Simulation summary

Calculations on a 2D form of Ga2TeS with r²SCAN yield a highest zone-centre vibration of the computed cell of 311.9 cm⁻¹.
With PBE, we obtain for the (11-20) surface of R8 Ge (R-3) (12.5 Å film, hydrogen-capped) an ionization potential of 4.37 eV.
With PBEsol, we obtain for a neutral vacancy on the Si sublattice (site 4 of 5) in SnSi5Ge6 (Cm) (36 atoms per supercell, pure elements as reference) a defect formation energy of 2.47 eV.
Calculations on neutral Hg on the Sn site in Mg6HgSn (P4/mmm) (32 atoms per supercell, pure elements as reference) with PET-OMat-S (machine-learned potential) yield a defect formation energy of -0.09 eV.
With PBE, we obtain for the (0 0 1) surface plane of CsGaS2-mC16 (8.3 Å thick layer) an ionization potential of 5.24 eV.
With r2SCAN+rVV10+SOC, we obtain for the (0 1 0) surface plane of TiNbB2 (Amm2) (9.8 Å thick layer) a work function of 4.00 eV.
With HSE06@PBE, we obtain for the (1 0 0) surface plane of orthorhombic zinc germanium nitride (13.6 Å thick layer) an electron affinity of 4.03 eV.
With r2SCAN+D4, we obtain for the (11-20) surface plane of dicalcium nitride (Ca2N) (R-3m) (3.6 Å thick layer) (remark: doubtful) a density of states within about 0.2 eV of the Fermi level of 0.298 states/eV per atom.
Calculations on TaWO4 (Cmmm) with LDA (remark: doubtful: the cell's symmetry or starting geometry may have kept it from a lower structure) yield a lattice constant a of 6.968 Å, a lattice constant b of 7.009 Å and a lattice constant c of 2.744 Å.
With LDA, we obtain for a neutral Fe-on-Ni antisite (site 2 of 5) in Fe3CoNi8 (P2/m) (24-atom cell) a mean outward shift of the defect site's first shell of neighbours of 0.002 Å and a largest shift of a host atom of 0.013 Å.
With PBE0@PBE, we obtain for the (010) surface of Ga3P2As (Cm) (11.7 Å film) an electron affinity of 3.56 eV.
Calculations on a neutral vacancy on the Ba sublattice in Ba2SnTiO6 (Amm2) (30 atoms per supercell, pure elements as reference) with SevenNet-0 (machine-learned potential) yield a defect formation energy of 8.29 eV.
With HSE06@PBE, we obtain for a sheet of HAlO2 (Cmc21) (1 layer) a calculated band gap of 5.89 eV.
Calculations on MgZnGe2O6 (Cm) with SCAN (remark: doubtful: it includes the strain energy of another functional's geometry) yield an energy of mixing from MgGeO3 and ZnGeO3 in the Cm structure of 9.541 meV/atom.
With PET-MAD-S 1.6 (machine-learned potential), we obtain for a Bi atom occupying a Zr lattice site in ZrSiC2 (P63mc) (substituted fraction x = 1/8) a substitution energy of 4.48 eV.
With PBEsol, we obtain for a N atom occupying an O lattice site (site 2 of 4) in ZrSi3O8 (C2) (substituted fraction x = 1/16) a lattice constant b of 7.666 Å, a lattice constant c of 7.536 Å, a mean distance from the doped site to its 2 nearest neighbours of 1.698 Å and a change in volume per atom of 1.968 %.
Calculations on a neutral H interstitial in In3GaSe3S (P3m1) (32 atoms per supercell, pure elements as reference) with PBE+D3(BJ) (remark: doubtful) yield a defect formation energy of 1.16 eV.
With PBEsol, we obtain for the (0 1 0) surface plane of pyrite-type palladium diselenide (12.5 Å thick layer) (remark: doubtful: it includes the strain energy of another functional's geometry) a surface energy of 0.49 J/m².
Calculations on a 2D form of β-lead(II) oxide (Pbcm) (1-layer slab) with MACE-MPA-0+D3(BJ) (machine-learned potential) yield a cleavage energy of 0.44 J/m².
Calculations on Nd2CuO4 (I4/mmm) with PBEsol yield a density of states within about 0.2 eV of the Fermi level of 1.686 states/eV per atom, a spin polarisation near the Fermi level of 95.46 % and a largest spin moment on one atom of 2.750 μB. In the lab, it shows an ordered moment of 1.3 μB (for Nd, 0.4 K, neutron diffraction).
Calculations on SrCaTiMnO6 (Pmmm) with WC (remark: doubtful: it includes the strain energy of another functional's geometry) yield an energy of formation of -2.77 eV per atom.
Calculations on hcp yttrium with r²SCAN yield a density of states within about 0.2 eV of the Fermi level of 1.810 states/eV per atom and a mean Fermi velocity of 2.829 10⁵ m/s.
Calculations on neutral As on the Al site (site 2 of 2) in Al2AsPO8 (P222) (periodic cell with 24 atoms) with PBE+D3(BJ) yield a calculated widest gap near the Fermi level of 2.693 eV and a calculated gap between filled and empty levels of 2.693 eV.
Calculations on the (10-10) surface plane of LaPd2Zn (P63/mmc) (11.4 Å thick layer) with PBEsol yield a density of states within about 0.2 eV of the Fermi level of 0.493 states/eV per atom.
Calculations on Sn5GeSi2 (Cm) with SevenNet-l3i5 (machine-learned potential) yield a volume of 29.9 Å³ per atom.
With PBEsol, we obtain for the (11-20) surface plane of RuIr (R-3m) (9.4 Å thick layer) a mean distance to the nearest neighbour of 2.600 Å, a distance between the film's outermost nuclei of 7.807 Å and a shortest distance between two atoms of 2.569 Å.
With PBE0@PBE, we obtain for the (10-10) surface plane of Sr2MgH6 (P-3m1) (4.7 Å thick layer) a calculated smallest direct gap of 2.687 eV.
With PBE, we obtain for TiNbSi4 (Amm2) a density of states within about 0.4 eV of the Fermi level of 0.405 states/eV per atom.
With PBEsol, we obtain for P substituting for Se in a sheet of MoSe2 (12.5% P) (remark: doubtful: the moment doesn't fit the electron count, so bands are partly filled on this k-mesh) a net spin moment of the cell of 0.875 μB and a largest spin moment on one atom of 0.162 μB.
Calculations on a neutral vacancy on the Cd sublattice (site 2 of 2) in CdZn3O4 (P3m1) (periodic cell with 48 atoms) with PBE (remark: doubtful: the moment doesn't fit the electron count, so bands are partly filled on this k-mesh) yield a net spin moment of the cell of 1.75 μB and a largest spin moment on one atom of 0.371 μB.
With r²SCAN, we obtain for RuAu4 (R-3m) (biaxially strained by +1.5% in the (0001) plane ({111} in cubic notation)) a density of states within about 0.4 eV of the Fermi level of 0.519 states/eV per atom, a spin polarisation near the Fermi level of -20.21 % and a largest spin moment on one atom of 1.513 μB.
With r2SCANh, we obtain for ScBi2AlO6 (R3) a calculated widest gap near the Fermi level of 4.055 eV and a calculated gap between filled and empty levels of 4.055 eV.